With rev-vdW-DF2, we obtain for KGaCl2Br2 [C2/m] a volume of 27.1 A^3/atom.

Calculations on Ca6CAs2Te [P4/mmm] with MACE-MPA-0 (machine-learned potential) (remark: without LO-TO splitting) yield a highest phonon wavenumber at q = 0 (without LO–TO splitting) of 310 cm^-1.

Calculations on Tl3SbS3 [R3m] (+6.75% shear strain between [0001] and [1-100]) with DFT-PBEsol yield a directionally averaged hole effective mass (harmonic mean) of 0.318 m0, a strain energy of 3.181 meV atom⁻¹ and a shear component of the stress tensor of 0.548 GPa. Experimentally, unstrained Tl3SbS3 (R3m) has a hole mass of 0.196 m_e (light holes, 10 K, from exciton line shapes in wavelength-modulated reflection).

With DFT-PBEsol, we obtain for Pb4SSe3 [I4/mmm] (remark: doubtful: the gap is so narrow that the bands may be crossed or inverted) a calculated E_gap of 0.06 eV.

Calculations on PbRbI3 [Pm-3m] (at 2 GPa) with DFT-HSE06 yield a calculated E_gap of 0.99 eV.

Calculations on Ti3AlC2 [P63/mmc] with DFT-r2SCAN yield a volume of 12.7 A^3/atom.

Calculations on Bi2Hg3 [Pn-3m] with DFT-PBE yield a lattice parameter a of 7.115 Å, a ρ of 9.401 g/cm³ and an average nearest-neighbor distance of 3.081 Å.

With DFT-r2SCAN, we obtain for VTaO5 [P2_1/m] (+1.5% biaxial strain in the (010) plane) a volume of 13.2 A^3/atom. In experiments on unstrained VTaO5 (Pnma), the volume is 16.19 Å³/atom (diffraction).

Calculations on Pt2GeSi [Pmn2_1] with DFT-PBE yield an enthalpy of formation of -0.56 eV per atom.

Calculations on Zr5SrBa4O15 [Cmmm] with DFT-PBE yield a first-shell Zr bond distance (max.) of 2.119 Å.

Calculations on NiCdCa2O6 [P4/mmm] with BLYP (remark: doubtful) yield a maximum site-projected spin moment of 0.507 μB.

Calculations on Sn3SiGe4 [Cm] (-0.5% biaxial strain in the (001) plane) with WC yield a volume of 27.1 A^3/atom.